First-principles data

GaNbO4 [P2/c] was studied in r²SCAN, where its ΔE_f equals -2.61 eV per atom.
In experiments on PdGe (Pnma), the volume is 15.75 Å³/atom (diffraction). MnP-type PdGe [Pnma] was studied in optB88-vdW, where its V/N equals 17.1 A^3/atom.
Within PET-OMat-S (machine-learned potential), RuNiPt4 [Amm2] is found to have a ΔE_f of 0.04 eV per atom.
Ba2ScBiN6 [P4/mmm] (1 + 1 superlattice) was studied in PBEsol, where its V/N equals 15.8 A^3/atom.
When TaSi2 (P6422) is measured, the volume is 14.47 Å³/atom (diffraction). tantalum disilicide [Pnma] was studied in PET-OMat-S (machine-learned potential), where its V/N equals 15.5 A^3/atom.
MoWPt2Pd2 [Pmm2] (2 + 2 superlattice) was studied in r²SCAN, where its mean bond length at the W site for 12-fold coordination equals 2.766 Å.
Hf2Cu3 [P4/nmm] was studied in r²SCAN (remark: doubtful: it includes the strain energy of another functional's geometry), where its ΔE_f equals -0.14 eV per atom.
Within SOGGA, BaAgSb [P63/mmc] is found to have a calculated band gap of 0.00 eV.